With r2SCAN+rVV10, we obtain for K$_2$Cs [P6$_3$/mmc] a mean energy of a set of vacancies of 0.41 eV.
With r2SCAN+rVV10, we obtain for PbSe$_2$ (213) [I4/mcm] a work function of 5.02 eV.
With r2SCAN, we obtain for Zn$_7$Pt$_4$La$_3$ (112) [C2/m] a surface energy of 0.98 J/m2.
Calculations on beta-As$_2$Te$_3$ [R$\bar{3}$m] (without spin polarization) with r2SCAN yield a formation energy of 0.02 eV/atom. In experiments on As2Te3 (monoclinic, C2/m), the formation enthalpy is -37.7 kJ/mol (298.15 K).
Calculations on NbTi$_5$C$_4$ [C2/m] (compare: mixture) with RPBE against the same mixture relaxed again yield an energy in RPBE above the mixture of its competing phases of 51 meV per atom.
Calculations on the (001) surface of CaLa2Rh4Ge3 [P-4m2] with r2SCAN yield an adsorption energy of H by r2SCAN of -0.73 eV, an adsorption energy of S by r2SCAN of -2.673 eV and an adsorption energy of H less that of S by r2SCAN of 1.95 eV.
With r2SCAN, we obtain for VCdAgO$_4$ [Pnma] a volume of 13.4 Å³/atom. In the lab, it shows a volume of 13.29 Å³/atom (diffraction).
Calculations on Ga$_5$Ni$_3$Zr$_2$ (010) [Cmc2$_1$] (without spin polarization) with r2SCAN yield a work function of 4.60 eV.
With r2SCAN+rVV10 (on a learned potential's structures, which DFT didn't relax again where its forces were small, with any size correction from that potential's own relaxations), we obtain for ferroelectric perovskite TiCdO$_3$ [Pna2$_1$] (remark: here with no correction for the supercell's size) a migration barrier for O by vacancies in all three directions of 0.42 eV.
Calculations on NbZrO$_4$F [P222$_1$] with r2SCAN+rVV10, without spin-orbit coupling, over all directions yield an electron effective mass of 1.81 m_e.
With r2SCAN, we obtain for a neutral Zn vacancy in LiZnP [F-43m] a change of the net moment by a vacancy of 0.00 μB.
Calculations on K2V3O8 [P4bm] with r2SCAN+U yield a density of 2.87 g/cm³ and an energy above competing phases of -16 meV/atom.
With HSE06, we obtain for TaCsS$_3$ [P6$_3$mc] a calculated band gap of 1.06 eV.
With r2SCAN, we obtain for a neutral O vacancy in 6H-BaTcO3 [P63/mmc] (O-rich) a formation energy of 4.21 eV.
Calculations on beta-V$_2$Zn$_2$O$_7$ [C2/m] with derived from HSE06, and from the study of self-trapping (r2SCAN+rVV10, with the carrier's self-interaction removed), with any spin-orbit correction yield a calculated band gap, with any spin-orbit shift, less the depth of the self-trapped hole's level of 1.97 eV.
Calculations on Ca2Zn2P3 [C2/m] with r2SCAN yield a volume of 19.8 Å³/atom.